Compound	Space group	System	Method	Remark	Result	experiment
BiSbSTeSe	Cm	(100) biaxial strain, ε = +2%	PET-OMat-S+D3(BJ) (machine-learned potential)	without LO-TO splitting	highest Γ-point phonon frequency 223 1/cm	-
Pt₄Zn₆LiAu	I4/mmm	-	MACE-MPA-0 (machine-learned potential)	without LO-TO splitting	highest Γ-point phonon frequency 333 1/cm	-
Sr₂Au₂ZnSi₅	Amm2	-	PET-OMat-S (machine-learned potential)	-	vt (polycrystal) 2.136 km/s; Debye temperature from elastic constants 261.6 K	-
InAlBAs₃	Pmn2₁	lattice parameters set to InAlBP₃ values	B1WC	-	calculated electronic band gap 0.88 eV	-
Al4Si	I4/m	-	LDA	-	atomic volume 15.4 Å3/atom	-
Y₂PdAg	P4/mmm	(110) biaxial strain, ε = +2%	optB88-vdW	-	density of states within about 0.2 eV of the Fermi energy 0.788 states/eV per atom; mean in-plane stress σ∥ (positive = tensile) 2.070 GPa	-
Ca₄Sc₆O₁₃	I4̄3m	-	r²SCAN	without LO-TO splitting	highest Γ-point phonon frequency 692 1/cm	-
Nb₄Ti₃Mo₂	P3̄m1	-	HSE06	-	calculated electronic band gap 0.00 eV	-
Ca₃S₂Te	P3̄m1	-	PET-OMAD-S+D3(BJ) (machine-learned potential)	-	B0 57 GPa	-
Ca₄GeAs	P4/mmm	lattice parameters set to Ca₄SnAs values	r²SCAN	-	intrinsic resistivity at 300 K 89.4 micro-ohm cm	-
In3Ga5Sb8	P3m1	-	PBEsol	-	atomic volume 30.8 Å3/atom	-
Be₂Zn₃S₂Se₃	R3m	-	PBEsol	-	lowest zone-centre optic mode frequency (negative when imaginary) 43.68 1/cm	-
ScInZnSe3	Cmcm	-	PBEsol	doubtful	electron band mass 0.73 m_e	-
PtAg3	Pm-3m	+1% uniaxial strain along [111]	HSE06	-	density of states within about 0.2 eV of the Fermi energy 0.252 states/eV per atom; Fermi-surface average of vF 10.99 10⁵ m/s; energy difference ΔE with respect to the unstrained lattice 0.619 meV atom⁻¹; applied uniaxial stress (σ > 0 for tension) 1.345 GPa	-
TaSe₂	R3̄m	(0001) biaxial strain, ε = +1%	rVV10	-	atomic volume 23.5 Å3/atom	unstrained TaSe2 (P63/mmc): volume 21.75 Å³/atom (diffraction)
InAlBP₃	Cm	under uniaxial strain of +1.2% in the [010] direction	PBEsol	-	atomic volume 18.5 Å3/atom	-
TiClI₃	P6₃mc	-	HSE06+D3	-	atomic volume 44.9 Å3/atom	-
Sc₂O	Fddd	-	LDA	-	density of states within about 0.4 eV of the Fermi energy 0.775 states/eV per atom	-
SbNbO₄	Cmc2₁	(001) biaxial strain, ε = -0.8%	PBEsol	-	energy difference ΔE with respect to the unstrained lattice 1.217 meV atom⁻¹; mean in-plane stress σ∥ (positive = tensile) -1.780 GPa	-
luzonite (Cu₃AsS₄)	-	+3% uniaxial deformation along [100], cell otherwise fixed	HSE06	doubtful	calculated direct band gap 1.161 eV	unstrained Cu3AsS4 (I-42m): band gap 1.2 eV
HfTiN₂O	I4mm	-	LDA	-	hole conductivity effective mass (directional harmonic mean) 0.528 m_e	-
Pd₅Co	P4/mmm	-	PET-OMat-S (machine-learned potential)	not the ground state	G_VRH 57.14 GPa; VRH-averaged elastic modulus E 152.7 GPa; c11 262.2 GPa; c12 79.90 GPa; c13 130.1 GPa; c33 197.5 GPa	-
SrCaNBr	R3m	-	PBEsol	-	G_VRH 33.40 GPa; VRH-averaged elastic modulus E 83.33 GPa; c11 107.0 GPa; c12 34.64 GPa; c13 28.28 GPa	-
SnGe₄C	I4̄m2	+1.5% equibiaxial strain in (001), other strain components zero	PET-OMAD-S (machine-learned potential)	-	energy difference ΔE with respect to the unstrained lattice 4.776 meV atom⁻¹; mean in-plane stress σ∥ (positive = tensile) 2.438 GPa	-
CuNCO	Cmcm	-	rVV10	-	B0 25 GPa	-
Ta3W6Nb2Mo	Immm	-	r2SCAN+D3(BJ)-ATM+SOC	-	heat of formation -0.08 eV/atom	-
ZrTeSe4	C2/m	-	sX-LDA	-	calculated electronic band gap 0.78 eV	-
Ba₃SrHf₂Se₈	C2	-	MACE-MPA-0 (machine-learned potential)	-	G_VRH 10.38 GPa; VRH-averaged elastic modulus E 27.50 GPa; highest phonon frequency at q = 0 for the cell used in the calculation 253.1 1/cm; Poisson's ratio (Hill) 0.325; polycrystalline longitudinal sound velocity 2.787 km/s; vt (polycrystal) 1.419 km/s	-
InGa	P4/mmm	-	PBEsol	-	lowest zone-centre optic mode frequency (negative when imaginary) 81.23 1/cm	-
Sn₅S₂Se₂Te	R3m	(101̄0) biaxial strain, ε = -2.4%	HSE03	doubtful: the cell's symmetry or starting geometry may have kept it from a lower structure	energy difference ΔE with respect to the unstrained lattice 7.208 meV atom⁻¹; mean in-plane stress σ∥ (positive = tensile) -1.158 GPa	-
YScN₂	P3m1	-	PET-OMat-S (machine-learned potential)	without LO-TO splitting	highest Γ-point phonon frequency 590 1/cm	-
BaInSnH	P3m1	-	PET-OMAD-S (machine-learned potential)	-	B0 37 GPa	-